Calculated properties

DFT-PBEsol predicts that rock-salt YAs has a mean atomic volume of 23.7 A^3/atom. In the lab, it shows a volume of 24.21 Å³/atom (diffraction).
DFT-PBE predicts that tetragonal barium yttrium titanium oxide Ba2YTi3O8 (space group P4/mmm, tetragonal) has an enthalpy of formation of -3.03 eV per atom.
DFT-PBEsol predicts that PdNiGe2 (space group P21/m) (-1.5% biaxial strain in the (010) plane) has a longest Ge–neighbour distance in the first coordination sphere of 2.787 angstrom and a strain along the (010) plane normal of 2.163 %.
DFT (LDA) gives rock-salt HfN (space group Fm-3m, cubic) a density of electronic states g(E) within roughly 0.2 eV on either side of the Fermi level of 0.292 states/eV per atom, a mean Fermi speed of 11.28 10⁵ m/s, a GH of 181.4 GPa, an E_VRH of 455.6 GPa, an elastic modulus C11 of 699.2 GPa and an elastic modulus C12 of 116.3 GPa. In the lab, it shows a shear modulus of 202 GPa (cubic), a Young's modulus of 464 GPa (NaCl type), a C11 of 679 GPa (rock salt) and a C12 of 119 GPa (rock salt).
DFT-PBEsol predicts that β-NbRu has a mean atomic volume of 15.4 A^3/atom. As measured, NbRu (Pm-3m) has a volume of 16.14 Å³/atom (diffraction).
DFT (LDA) gives cubic intermetallic TiCo (space group Pm-3m, cubic) (remark: doubtful) a mean atomic volume of 12.2 A^3/atom.
DFT (r2SCAN) gives trigonal scandium gallium aluminum nitride ScGa2Al3N6 (space group P3m1, trigonal) an enthalpy of formation of -1.30 eV per atom.
r²SCAN+D3(BJ) predicts that RbCuTe (space group P4/nmm) (+1% biaxial strain in the (001) plane) (remark: without LO-TO splitting) has a highest phonon wavenumber at q = 0 (without LO–TO splitting) of 122 cm⁻¹.
PET-OMat-S (machine-learned potential) predicts that trigonal Zr4Nb2C3N3 (space group P-3m1, trigonal) (ordering with P-3m1 symmetry, 17% of pairs unlike) has a mean atomic volume of 12.1 A^3/atom.
DFT-PBEsol gives Li2TaSbO6 (space group R3) (-1.2% biaxial strain in the (11-20) plane) (remark: doubtful) an effective mass of electrons of 0.73 m_0.
SevenNet-l3i5 (machine-learned potential) gives tetragonal ordered W0.75Mo0.25O3 (space group I4mm, tetragonal) (+2.4% (001) biaxial strain, out-of-plane dimension fixed) an E_strain of 26.41 meV per atom and an average in-plane stress (tensile positive) of 11.62 GPa.
DFT-PBE predicts that monoclinic ordered Hf0.5Zr0.5N (space group Cm, monoclinic) has a mean atomic volume of 11.9 A^3/atom.
DFT-PBE predicts that TaNbSe5 (space group Cmcm) has a mass per unit volume of 3.954 g/cm³, an average nearest-neighbor distance ⟨dNN⟩ of 2.451 angstrom, a cell length a of 9.672 angstrom, a b of 11.98 angstrom, a c lattice constant of 9.692 angstrom and a mean distance between the selenium site and the 2 closest atoms of 2.474 angstrom.
DFT-PBEsol gives triclinic sodium copper palladium fluoride Na4CuPdF8 (space group P-1, triclinic) ((100) in-plane biaxial strain of +0.8%) a largest atomic spin magnetic moment of 0.696 μB, an E_strain of 0.332 meV per atom and an average in-plane stress (tensile positive) of 0.488 GPa.
rVV10 gives γ-GaSe ((0001) in-plane biaxial strain of -0.75%) an E_strain of 0.919 meV per atom and an average in-plane stress (tensile positive) of -0.779 GPa.
DFT-PBEsol predicts that trigonal ordered K0.5Na0.5Cl (space group P-3m1, trigonal) ((0001) in-plane biaxial strain of +1.5%) has an effective mass of electrons of 0.42 m_0.